[LDA] Au3Se4V (space group #215), under biaxial strain of +0.75% in the (110) plane (remark: doubtful: the gap is so narrow that the bands may be crossed or inverted): calculated bandgap energy = 0.1 eV
[LAK] HfPt6Ga (space group P4/mmm): calculated bandgap energy = 0.0 eV
[r2SCAN-L] AlV3 (space group #123), under biaxial strain of -2.4% in the (100) plane: calculated bandgap energy = 0.0 eV; vs lab value: unstrained AlV3 (A15, Pm-3n): band gap = 0 eV (a metal, no gap)
[HSEsol] FeGe3Rh4 (space group #123), at the lattice parameters of FeCo4Ge3: calculated bandgap energy = 0.0 eV
[r2SCAN+D3(BJ)] AsBr6CsLi2 (space group #148): calculated bandgap energy = 3.4 eV
[HISS] YSc3 (space group P63/mmc): calculated bandgap energy = 0.0 eV
[HISS+SOC] BaNb2O6 (space group C2/m), -0.8% uniaxial strain along [001]: calculated bandgap energy = 5.9 eV; vs lab value: unstrained BaNb2O6 (C2221): band gap = 3.77 eV (powder, diffuse reflectance)
[HISS] KBrCl2 (space group R-3m): calculated bandgap energy = 4.3 eV
[HSE06] Al6RhZn2 (space group #189): calculated bandgap energy = 0.0 eV
[r²SCAN] ordered PbCdS0.5Se1.5 (space group #160): calculated bandgap energy = 0.7 eV
[LDA] InGa2AsSb2 (space group P3m1), -4.5% biaxial strain in the (10-10) plane: calculated bandgap energy = 0.0 eV
[mTASK] O2Y (space group #12): calculated bandgap energy = 5.6 eV
[HSE06] AgGaO8Se2 (space group #12), under biaxial strain of -1% in the (001) plane: calculated bandgap energy = 3.3 eV
[HSE06+D3(BJ)] BTe (space group #164): calculated bandgap energy = 2.3 eV
[r²SCAN] WVS3Te (space group P3m1): calculated bandgap energy = 0.0 eV
[HSE06] Br6InRbSn (space group #149): calculated bandgap energy = 2.9 eV